DFT results

HSE06 predicts that LaYIr4 (space group F-43m) has a calculated bandgap energy of 0.00 eV. PBEsol on HSE06 bands + SOC predicts that Zr2CN4 (space group P-3m1) has a spherically averaged electron mobility μ_n (300 K) of 35.63 cm²/Vs, a μ_e,ab (300 K) of 48.87 cm²/Vs and an electron mobility along the c axis at 300 K of 9.154 cm²/Vs. PET-MAD-S 1.6 (machine-learned potential) predicts that ScPdAg (space group Cmcm) (+4.5% shear strain between [010] and [100]) has an E_strained − E_unstrained of 6.146 meV per atom and a tangential stress of 2.462 GPa. LDA gives titanium arsenide (space group P63/mmc) (+4.5% uniaxial strain along [11-20], other dimensions held) a density of states within about 0.2 eV of the Fermi energy of 0.464 states/eV per atom, an E_strained − E_unstrained of 20.53 meV per atom and a uniaxial normal stress (compression negative) of 8.604 GPa. SG4 gives SbNbO4 (space group Cmc21) (-1.6% biaxial strain in the (001) plane) an average volume per atom of 13.5 Å3/atom. As measured, unstrained SbNbO4 (Pna21) has a volume of 13.47 Å³/atom (diffraction). PET-OMat-S+D3(BJ) (machine-learned potential) gives CuAgB2S4 (space group I-4) (+1.2% biaxial strain in the (100) plane) an E_strained − E_unstrained of 1.910 meV per atom and an average in-plane stress (tensile positive) of 1.698 GPa. PBEsol gives Cs2NaAlBr3F3 (space group Fmm2) an average electron effective mass of 0.42 m_0. PBEsol gives Ni3PdIn4 (space group Im-3m) a density of states within about 0.4 eV of the Fermi energy of 0.462 states/eV per atom, a highest Γ-point phonon frequency of the simulation cell of 210.4 cm-1 and an alloy formation enthalpy from the Pm-3m parent compounds PdIn and NiIn of 22.68 meV per atom.